Computed values

CaVSi2O6 [C2/c]
functional: Boltzmann equation in the hybrid HSE06
remark: without scattering by spins
highest-to-lowest directional ratio of lattice thermal conductivity κl at room temperature obtained by solving the BTE with HSE06: 1.81
lattice contribution to the thermal conductivity at room temperature, minimized over direction (Boltzmann equation, HSE06 hybrid functional): 5.56 W m-1 K-1
directionally averaged HSE06 κL at room temperature: 7.08 W m-1 K-1

perovskite GdScO3
functional: Boltzmann equation in the hybrid HSE06
remark: without scattering by spins
highest-to-lowest directional ratio of lattice thermal conductivity κl at room temperature obtained by solving the BTE with HSE06: 1.16
lattice contribution to the thermal conductivity at room temperature, minimized over direction (Boltzmann equation, HSE06 hybrid functional): 3.60 W m-1 K-1
directionally averaged HSE06 κL at room temperature: 3.84 W m-1 K-1
measured: thermal conductivity = 3.5 W/(m K) (350 K, 3-omega)

CuGa2AsSe2 [I-4m2]
functional: Boltzmann equation in the hybrid HSE06
highest-to-lowest directional ratio of lattice thermal conductivity κl at room temperature obtained by solving the BTE with HSE06: 1.56
lattice contribution to the thermal conductivity at room temperature, minimized over direction (Boltzmann equation, HSE06 hybrid functional): 6.28 W m-1 K-1
mode-averaged phonon linewidth normalized by frequency at room temperature with the HSE06 hybrid functional: 1.5 %
average lattice thermal conductivity at room temperature from the Boltzmann transport equation (HSE06): 8.61 W m-1 K-1

Gd2WO6 [P212121]
functional: Boltzmann equation in the hybrid HSE06
remark: without scattering by spins
highest-to-lowest directional ratio of lattice thermal conductivity κl at room temperature obtained by solving the BTE with HSE06: 1.02
lattice contribution to the thermal conductivity at room temperature, minimized over direction (Boltzmann equation, HSE06 hybrid functional): 2.95 W m-1 K-1
directionally averaged HSE06 κL at room temperature: 2.99 W m-1 K-1

FeAlTeO6 [P-31c]
functional: Boltzmann equation in the hybrid HSE06
remark: without scattering by spins
highest-to-lowest directional ratio of lattice thermal conductivity κl at room temperature obtained by solving the BTE with HSE06: 1.24
lattice contribution to the thermal conductivity at room temperature, minimized over direction (Boltzmann equation, HSE06 hybrid functional): 9.48 W m-1 K-1
directionally averaged HSE06 κL at room temperature: 11.0 W m-1 K-1

CsNiFeF6 [Imma]
functional: Boltzmann equation in the hybrid HSE06
remark: without scattering by spins
highest-to-lowest directional ratio of lattice thermal conductivity κl at room temperature obtained by solving the BTE with HSE06: 1.17
lattice contribution to the thermal conductivity at room temperature, minimized over direction (Boltzmann equation, HSE06 hybrid functional): 1.32 W m-1 K-1
average lattice thermal conductivity at room temperature from the Boltzmann transport equation (HSE06): 1.40 W m-1 K-1

Mg2Al2S5 [P-3m1]
functional: Boltzmann equation in the hybrid HSE06+D3
highest-to-lowest directional ratio of lattice thermal conductivity κl at room temperature obtained by solving the BTE with HSE06: 7.64
relative coherence contribution to the lattice thermal conductivity at room temperature (BTE, HSE06): 1.62 %
average fractional linewidth Γ/ω at room temperature from the HSE06 phonon BTE: 1.19 %
lattice contribution to the thermal conductivity at room temperature, minimized over direction (Boltzmann equation, HSE06 hybrid functional): 2.20 W m-1 K-1
average lattice thermal conductivity at room temperature from the Boltzmann transport equation (HSE06): 11.94 W m-1 K-1
directionally averaged HSE06 κL at room temperature with 20 nm grains: 4.627 W m-1 K-1

YTi2O5 [Pmn21]
functional: Boltzmann equation in the hybrid HSE06
remark: without scattering by spins, k-mesh untested
highest-to-lowest directional ratio of lattice thermal conductivity κl at room temperature obtained by solving the BTE with HSE06: 1.62
lattice contribution to the thermal conductivity at room temperature, minimized over direction (Boltzmann equation, HSE06 hybrid functional): 3.97 W m-1 K-1
average lattice thermal conductivity at room temperature from the Boltzmann transport equation (HSE06): 4.91 W m-1 K-1
directionally averaged HSE06 κL at room temperature with 50 nm grains: 3.6 W m-1 K-1

CaV2O5 [Pmmn]
functional: Boltzmann equation in the hybrid HSE06
remark: without scattering by spins
highest-to-lowest directional ratio of lattice thermal conductivity κl at room temperature obtained by solving the BTE with HSE06: 1.94
lattice contribution to the thermal conductivity at room temperature, minimized over direction (Boltzmann equation, HSE06 hybrid functional): 3.61 W m-1 K-1
average lattice thermal conductivity at room temperature from the Boltzmann transport equation (HSE06): 5.49 W m-1 K-1
directionally averaged HSE06 κL at room temperature with 20 nm grains: 3.32 W m-1 K-1

Sr2Cu3O5 [Cmmm]
functional: Boltzmann equation in the hybrid HSE06
remark: without scattering by spins
highest-to-lowest directional ratio of lattice thermal conductivity κl at room temperature obtained by solving the BTE with HSE06: 2.00
lattice contribution to the thermal conductivity at room temperature, minimized over direction (Boltzmann equation, HSE06 hybrid functional): 4.45 W m-1 K-1
directionally averaged HSE06 κL at room temperature: 6.45 W m-1 K-1

Zn3SeS2 [Cc]
functional: Boltzmann equation in the hybrid HSE06
highest-to-lowest directional ratio of lattice thermal conductivity κl at room temperature obtained by solving the BTE with HSE06: 1.16
lattice contribution to the thermal conductivity at room temperature, minimized over direction (Boltzmann equation, HSE06 hybrid functional): 16.46 W m-1 K-1
mode-averaged phonon linewidth normalized by frequency at room temperature with the HSE06 hybrid functional: 1.5 %
directionally averaged HSE06 κL at room temperature: 17.8 W m-1 K-1

inverse spinel NiFe2O4 [Imma]
functional: Boltzmann equation in the hybrid HSE06
remark: without scattering by spins
highest-to-lowest directional ratio of lattice thermal conductivity κl at room temperature obtained by solving the BTE with HSE06: 1.07
lattice contribution to the thermal conductivity at room temperature, minimized over direction (Boltzmann equation, HSE06 hybrid functional): 26.58 W m-1 K-1
directionally averaged HSE06 κL at room temperature: 27.51 W m-1 K-1
measured: NiFe2O4 (inverse spinel, Fd-3m): thermal conductivity = 3.8 W/(m K) (298 K, approximate value)

Zn4Te3S [P-43m]
functional: Boltzmann equation in the hybrid HSE06
highest-to-lowest directional ratio of lattice thermal conductivity κl at room temperature obtained by solving the BTE with HSE06: 1.00
lattice contribution to the thermal conductivity at room temperature, minimized over direction (Boltzmann equation, HSE06 hybrid functional): 10.11 W m-1 K-1
mode-averaged phonon linewidth normalized by frequency at room temperature with the HSE06 hybrid functional: 1.7 %
average lattice thermal conductivity at room temperature from the Boltzmann transport equation (HSE06): 10.11 W m-1 K-1

LiY2TlO [P4/mmm]
functional: Boltzmann equation in the hybrid HSE06
remark: without scattering by electrons; metallic, and in good metals electrons carry most of the heat; the lattice part leaves out scattering by electrons, so may be too high
highest-to-lowest directional ratio of lattice thermal conductivity κl at room temperature obtained by solving the BTE with HSE06: 1.60
phonon thermal conductivity κph at room temperature in the direction of poorest heat conduction, calculated with HSE06: 4.24 W m-1 K-1
average lattice thermal conductivity at room temperature from the Boltzmann transport equation (HSE06): 5.93 W m-1 K-1

TlBa2FeO5 [Cmc21]
functional: Boltzmann equation in the hybrid HSE06
remark: without scattering by spins
highest-to-lowest directional ratio of lattice thermal conductivity κl at room temperature obtained by solving the BTE with HSE06: 2.85
lattice contribution to the thermal conductivity at room temperature, minimized over direction (Boltzmann equation, HSE06 hybrid functional): 0.99 W m-1 K-1
directionally averaged HSE06 κL at room temperature: 1.65 W m-1 K-1

BaMgCrF7 [P21/c]
functional: Boltzmann equation in the hybrid HSE06
remark: without scattering by spins
highest-to-lowest directional ratio of lattice thermal conductivity κl at room temperature obtained by solving the BTE with HSE06: 1.32
lattice contribution to the thermal conductivity at room temperature, minimized over direction (Boltzmann equation, HSE06 hybrid functional): 1.57 W m-1 K-1
directionally averaged HSE06 κL at room temperature: 1.8 W m-1 K-1

HfSbTe [Immm]
functional: Boltzmann equation in the hybrid HSE06
remark: without scattering by electrons; metallic, and in good metals electrons carry most of the heat; the lattice part leaves out scattering by electrons, so may be too high
highest-to-lowest directional ratio of lattice thermal conductivity κl at room temperature obtained by solving the BTE with HSE06: 1.62
lattice contribution to the thermal conductivity at room temperature, minimized over direction (Boltzmann equation, HSE06 hybrid functional): 8.68 W m-1 K-1
directionally averaged HSE06 κL at room temperature: 10.88 W m-1 K-1

2H-CuCrO2
functional: Boltzmann equation in the hybrid HSE06
remark: without scattering by spins
highest-to-lowest directional ratio of lattice thermal conductivity κl at room temperature obtained by solving the BTE with HSE06: 1.26
lattice contribution to the thermal conductivity at room temperature, minimized over direction (Boltzmann equation, HSE06 hybrid functional): 70.89 W m-1 K-1
average lattice thermal conductivity at room temperature from the Boltzmann transport equation (HSE06): 77.01 W m-1 K-1
measured: CuCrO2 (R-3m): thermal conductivity = 5.5 W/(m K) (polycrystal, 300 K)

AgIn3Sb2Te2 [P-4m2]
functional: Boltzmann equation in the hybrid HSE06
remark: k-mesh untested
highest-to-lowest directional ratio of lattice thermal conductivity κl at room temperature obtained by solving the BTE with HSE06: 1.63
lattice contribution to the thermal conductivity at room temperature, minimized over direction (Boltzmann equation, HSE06 hybrid functional): 2.37 W m-1 K-1
directionally averaged HSE06 κL at room temperature: 3.37 W m-1 K-1

murdochite-type Ni6MnO8 [Fm-3m]
functional: Boltzmann equation in the hybrid HSE06
remark: without scattering by spins
highest-to-lowest directional ratio of lattice thermal conductivity κl at room temperature obtained by solving the BTE with HSE06: 1.00
lattice contribution to the thermal conductivity at room temperature, minimized over direction (Boltzmann equation, HSE06 hybrid functional): 14.75 W m-1 K-1
directionally averaged HSE06 κL at room temperature: 14.75 W m-1 K-1

Sc2GaP [Cmcm]
functional: Boltzmann equation in the hybrid HSE06
remark: without scattering by electrons; metallic, and in good metals electrons carry most of the heat; the lattice part leaves out scattering by electrons, so may be too high
highest-to-lowest directional ratio of lattice thermal conductivity κl at room temperature obtained by solving the BTE with HSE06: 2.95
lattice contribution to the thermal conductivity at room temperature, minimized over direction (Boltzmann equation, HSE06 hybrid functional): 5.11 W m-1 K-1
average lattice thermal conductivity at room temperature from the Boltzmann transport equation (HSE06): 11.02 W m-1 K-1

Ba2Cu3O5 [Cmmm]
functional: Boltzmann equation in the hybrid HSE06
remark: without scattering by spins
highest-to-lowest directional ratio of lattice thermal conductivity κl at room temperature obtained by solving the BTE with HSE06: 2.13
lattice contribution to the thermal conductivity at room temperature, minimized over direction (Boltzmann equation, HSE06 hybrid functional): 3.15 W m-1 K-1
directionally averaged HSE06 κL at room temperature: 4.98 W m-1 K-1

LiNi3O4 [C2/m]
functional: Boltzmann equation in the hybrid HSE06
remark: without scattering by spins
highest-to-lowest directional ratio of lattice thermal conductivity κl at room temperature obtained by solving the BTE with HSE06: 1.39
lattice contribution to the thermal conductivity at room temperature, minimized over direction (Boltzmann equation, HSE06 hybrid functional): 8.09 W m-1 K-1
directionally averaged HSE06 κL at room temperature: 9.9 W m-1 K-1

Ca2V3O8 [C2/m]
functional: Boltzmann equation in the hybrid HSE06
remark: without scattering by spins, k-mesh untested
highest-to-lowest directional ratio of lattice thermal conductivity κl at room temperature obtained by solving the BTE with HSE06: 1.22
lattice contribution to the thermal conductivity at room temperature, minimized over direction (Boltzmann equation, HSE06 hybrid functional): 4.68 W m-1 K-1
average lattice thermal conductivity at room temperature from the Boltzmann transport equation (HSE06): 5.09 W m-1 K-1
directionally averaged HSE06 κL at room temperature with 20 nm grains: 2.67 W m-1 K-1